SevenNet-0 (machine-learned potential) gives Co$_{2}$CuSn [#216] (at 1.5 GPa) a mean atomic volume of 13.2 Å³/atom. MACE-MPA-0 (machine-learned potential) gives Ca$_{2}$BiTaO$_{6}$ [#87] (remark: without LO-TO splitting) a highest optical phonon frequency at Γ of 778 1/cm. Experimentally, Ni2In (B8_2, P63/mmc) at ambient pressure has a = 4.19, c = 5.16 Å. r2SCAN gives hexagonal Ni$_{2}$In (at 4 GPa) a cell parameter a of 4.237 Å, a cell length c of 5.142 Å, a density of 9.648 g/cm3, an average nearest-neighbor distance ⟨d$_{NN}$⟩ of 2.488 Å, a distance from nickel to the closest atom in its first coordination shell of 2.446 Å and a longest center-to-vertex distance in the Ni coordination polyhedron of 2.763 Å. In experiments on unstrained InGaO3 (P63/mmc), the volume is 11.42 Å³/atom (diffraction). MACE-MPA-0 (machine-learned potential) gives InGaO3 [R3c] (+3% biaxial strain in the (0001) plane) a mean atomic volume of 11.8 Å³/atom. LAK gives GeSiO4 [P21] a calculated lowest direct band-gap energy E$_{dir}$ of 4.699 eV. SCAN gives ordered CdSe$_{0.5}$S$_{0.5}$ [#115] (remark: doubtful: the result may have an error that comes from the set-up or the analysis; without LO-TO splitting) a highest optical phonon frequency at Γ of 254 1/cm. PET-OMat-S (machine-learned potential) gives BeBi$_{3}$PS$_{4}$ [#215] a mean atomic volume of 24.9 Å³/atom. PBEsol predicts that TaNb$_{2}$N$_{3}$ [#155] (-1% biaxial strain in the (0001) plane) has a wavenumber of the lowest-lying optical phonon at the Brillouin zone centre (negative if imaginary) of 254.3 1/cm.